Computed values

Within PET-OMat-S (machine-learned potential), Ti4HfCN4 (R3m) is found to have a volume of 10 Å³ per atom.
hexagonal Nb3Al3C5 (P63/mmc, No. 194) was studied in PET-OMat-S (machine-learned potential), where its volume equals 11 Å³ per atom.
Within rev-vdW-DF2, monoclinic PbSnCl4 (C2/m, No. 12) (remark: doubtful) is found to have a reciprocal of the direction-averaged inverse hole effective mass of 3.308 m_e.
Within WC, tetragonal NbTiN2 (P4/mmm, No. 123) (+1% biaxial strain in the (100) plane) is found to have a DOS within ~0.2 eV of E_F of 0.449 states/eV per atom and a mean Fermi speed of 7.972 10⁵ m/s.
Within PBEsol, tetragonal Mn3Co3Sn2 (P4mm, No. 99) (+2.25% uniaxial strain along [100], other dimensions held) (remark: not the ground state) is found to have a DOS within ~0.2 eV of E_F of 1.149 states/eV per atom, a spin polarisation of the electronic states near the Fermi level of -34.82 %, a max. atomic spin moment m_s of 2.764 μB, a strain energy per atom of 4.248 meV atom⁻¹ and a σ (uniaxial, tension positive) of 4.567 GPa.
Within r2SCAN, rhombohedral CsKPtCl3Br3 (R3m, No. 160) is found to have a C33 of 25.77 GPa and a C44 of 6.33 GPa.
tetragonal GeWO5 (I4mm, No. 107) was studied in PBE, where its volume equals 17 Å³ per atom.
Within MACE-MPA-0+D3(BJ) (machine-learned potential), 1T-stannic selenide (-2.25% uniaxial strain along [0001], other dimensions held) is found to have a strain energy per atom of 0.953 meV atom⁻¹ and a σ (uniaxial, tension positive) of -0.528 GPa.
Within LDA, monoclinic Pd3Sn2Bi2 (Cm, No. 8) (at 9 GPa) is found to have a volume of 20 Å³ per atom.
trigonal Co5Pt2Cu (P3m1, No. 156) was studied in LDA, where its DOS within ~0.2 eV of E_F equals 0.869 states/eV per atom, its spin polarisation of the electronic states near the Fermi level equals -56.54 % and its max. atomic spin moment m_s equals 1.768 μB.
Measurements on BaTiO3 (tetragonal, P4mm) at ambient pressure find a smallest direct gap of 3.13 eV (single crystal, 298 K, from k^2 extrapolation, optical absorption edge). orthorhombic perovskite barium metatitanate (at 2.5 GPa) was studied in PBEsol, where its calculated lowest direct band-gap energy E_dir equals 2.218 eV.
monoclinic Sn2PbSi5 (Pm, No. 6) was studied in PBE (remark: doubtful), where its DOS within ~0.2 eV of E_F equals 0.032 states/eV per atom.
Within LDA, L10 NiCu (+4.5% biaxial strain in the (100) plane) is found to have a volume of 11 Å³ per atom.
tetragonal Th3Al2 (P4/mbm, No. 127) was studied in PET-MAD-S 1.6 (machine-learned potential) (remark: without LO-TO splitting), where its highest phonon wavenumber at q = 0 (without LO–TO splitting) equals 306 cm⁻¹.
orthorhombic GeMoN2F4 (Amm2, No. 38) was studied in PET-MAD-S 1.6+D3(BJ) (machine-learned potential), where its formation energy equals -1.6 eV atom⁻¹.
monoclinic Pb6SSe2Te3 (C2, No. 5) was studied in PBE (remark: doubtful), where its reciprocal of the direction-averaged inverse hole effective mass equals 0.148 m_e.
tetragonal Zr4Fe4Si5P2 (I4/mmm, No. 139) was studied in PBE, where its lattice constant a equals 12.85 Å and its cell length c equals 5.108 Å.
cubic Ni21B6Ge2 (Fm-3m, No. 225) was studied in PBE, where its lattice constant a equals 10.46 Å.
Within GFN1-xTB (tight binding), rhombohedral ordered Sn0.5Ge0.25Si0.25 (R3m, No. 160) (+1.2% uniaxial strain along [11-20]) is found to have a volume of 28 Å³ per atom.
triclinic ordered GeS0.25Se0.75 (P-1, No. 2) was studied in PBE (remark: doubtful: it includes the strain energy of another functional's geometry), where its formation energy equals -0.2 eV atom⁻¹.
Within PET-OMAD-S+D3(BJ) (machine-learned potential), monoclinic ordered Mg0.125Zn0.875O (Pm, No. 6) (-1.5% uniaxial strain along [001]) is found to have a volume of 12 Å³ per atom.
CuCo (R-3m) was studied in MACE-MPA-0 (machine-learned potential) (remark: without LO-TO splitting), where its highest phonon wavenumber at q = 0 (without LO–TO splitting) equals 251 cm⁻¹.
As measured, unstrained Ca2PI (R-3m) has a = 4.31 Å. Within PBE, rhombohedral Ca2PI (R-3m, No. 166) (+1.2% uniaxial strain along [11-20]) is found to have a lattice constant a of 4.314 Å, a cell length c of 22.38 Å, a density of 3.264 g/cm3, a ⟨d_NN⟩ of 2.992 Å, a shortest Ca–neighbor distance in the first coordination shell of 2.856 Å and a first-shell Ca bond distance (max.) of 2.872 Å.
Within PET-OMat-S (machine-learned potential), Ag3Ni3Sn2 (R3m) is found to have a volume of 16 Å³ per atom.
Within r2SCAN, trigonal ordered GeS1.5Se0.5 (P3m1, No. 156) (remark: doubtful: it includes the strain energy of another functional's geometry) is found to have a formation energy of -0.2 eV atom⁻¹.
α-quartz silicon(IV) oxide (-1.5% biaxial strain in the (0001) plane, other dimensions held) was studied in PET-OMat-S (machine-learned potential), where its lowest ω_opt(Γ) (< 0 if imaginary) equals 122.6 cm⁻¹.
In the lab, TiO2 (P42/mnm) shows a volume of 10.41 Å³/atom (diffraction). trigonal titanium(IV) oxide (P3121, No. 152) was studied in revPBE, where its volume equals 20 Å³ per atom.
rhombohedral ordered ZnS0.2Se0.4Te0.4 (R3m, No. 160) was studied in Stillinger-Weber (force field), where its volume equals 25 Å³ per atom.
Experimentally, unstrained Cr2As (Cu2Sb type, P4/nmm) has an ordered moment of 1.34 μB (for Cr, site M(II)). Within PBEsol, Cr2As (P4/nmm) (-2% biaxial strain in the (001) plane) (remark: doubtful) is found to have a DOS within ~0.4 eV of E_F of 0.798 states/eV per atom and a max. atomic spin moment m_s of 1.403 μB.
Within PBE+U, Pb2NiMoO6 (I4/m) is found to have a max. atomic spin moment m_s of 1.800 μB.
Within PET-MAD-S 1.6 (machine-learned potential), rhombohedral CdSiN2 (R3m, No. 160) is found to have a formation energy of -0.2 eV atom⁻¹.
Within PBE, monoclinic ordered Sn0.5Si1.5GeC (Cm, No. 8) (+1% biaxial strain in the (010) plane) is found to have a lattice constant a of 16.48 Å, a unit cell dimension b of 3.048 Å, a cell length c of 5.357 Å, a density of 4.627 g/cm3, a ⟨d_NN⟩ of 2.098 Å and a shortest Ge–neighbor distance in the first coordination shell of 2.515 Å.